r2SCAN run on Sr3GeO (Imma) finished: volume per atom = 25.7 A^3/atom [measured: Sr3GeO (Pnma): volume = 25.73 Å³/atom (diffraction)]
PBEsol run on ZnPd6W (P4/mmm, no. 123) finished: volume per atom = 14.4 A^3/atom
PET-MAD-S 1.6+D3(BJ) (machine-learned potential) run on FrRbAg2Se2 (C2/m) finished: volume per atom = 31.0 A^3/atom
r2SCAN run on InAg2KCl6 (R-3, no. 148) finished: volume per atom = 28.9 A^3/atom
PET-OMAD-S (machine-learned potential) run on Ga2S2Te (I41md), +3% uniaxial strain along [100] finished: volume per atom = 25.5 A^3/atom
r2SCAN+D3(BJ) run on Li2ZrF6 (P-31m) finished: volume per atom = 10.8 A^3/atom [measured: volume = 11.12 Å³/atom (diffraction)]
HSE06 run on InGa3P2Sb2 (C2) finished: volume per atom = 25.6 A^3/atom
PBEsol run on Zn2Pd (P-3m1, no. 164) finished: volume per atom = 14.2 A^3/atom
MACE-MPA-0 (machine-learned potential) run on LiSb3O4Cl2 (Amm2, no. 38), under biaxial strain of +3% in the (100) plane finished: volume per atom = 18.2 A^3/atom
r2SCAN run on GaZr4Si (I422, no. 97) finished: volume per atom = 19.9 A^3/atom
HSE06 run on Cr2MnMo3V6 (Cmmm, no. 65), uniaxial [010] strain of -1.2% finished: volume per atom = 12.9 A^3/atom
PBEsol run on GaAl3N3As (P3m1), -1.6% biaxial strain in the (0001) plane finished: volume per atom = 12.8 A^3/atom
MACE-MPA-0 (machine-learned potential) run on AlGa2Ir3 (P4/mmm, no. 123) finished: volume per atom = 14.0 A^3/atom
PBEsol run on Co3Ag2Cu3 (P3m1) finished: volume per atom = 12.5 A^3/atom
vdW-DF2 run on GaSe (C2/m, no. 12) finished: volume per atom = 28.2 A^3/atom [measured: GaSe (P63/mmc): volume = 24.24 Å³/atom (diffraction)]
LDA+U run on Mg4S2SeTe (R3m) finished: volume per atom = 25.2 A^3/atom
BEEF-vdW run on Zr3S5Te (P3m1, no. 156) finished: volume per atom = 26.0 A^3/atom
SCAN run on ordered Ge0.2Si0.8 (I-4m2, no. 119) finished: volume per atom = 20.5 A^3/atom
PET-OMAD-S (machine-learned potential) run on SnSrN (P4/nmm, no. 129) finished: volume per atom = 20.5 A^3/atom
optB88-vdW run on GaPtLaN (P4/nmm, no. 129) finished: volume per atom = 18.1 A^3/atom
r2SCAN run on LiMg2AlTe4 (I-42m), at 1.5 GPa finished: volume per atom = 30.8 A^3/atom
PBEsol run on Nb2TiC3 (Immm) finished: volume per atom = 10.7 A^3/atom
r2SCAN run on Ni2LaBaSb2 (P-3m1, no. 164) finished: volume per atom = 26.0 A^3/atom
AM05 run on Zr2N2Se (P63/mmc), -1% biaxial strain in the (0001) plane finished: volume per atom = 14.8 A^3/atom
PET-OMat-S (machine-learned potential) run on Ni3Rh2 (I4/mmm, no. 139) finished: volume per atom = 12.2 A^3/atom
PBEsol run on Ba2Cs2AsSb (P4mm, no. 99), at 0.5 GPa finished: volume per atom = 45.2 A^3/atom
r2SCAN+SOC run on ScRhAgAu (Pmmm) finished: volume per atom = 16.5 A^3/atom
PET-OMat-S (machine-learned potential) run on KAg3ZrSe4 (P-43m), +1.6% uniaxial strain along [110] finished: volume per atom = 31.0 A^3/atom
rMS-RPBEl run on MoTi3 (Immm, no. 71) finished: volume per atom = 16.7 A^3/atom
SCAN+rVV10 run on hcp Ag finished: volume per atom = 16.9 A^3/atom [measured: volume = 17.81 Å³/atom (diffraction)]
PBEsol run on ordered Mg0.75Cd0.25S (Cmmm, no. 65) finished: volume per atom = 18.1 A^3/atom
SevenNet-0 (machine-learned potential) run on Hf2PbCaO6 (Imm2, no. 44), under biaxial strain of +1% in the (100) plane finished: volume per atom = 13.8 A^3/atom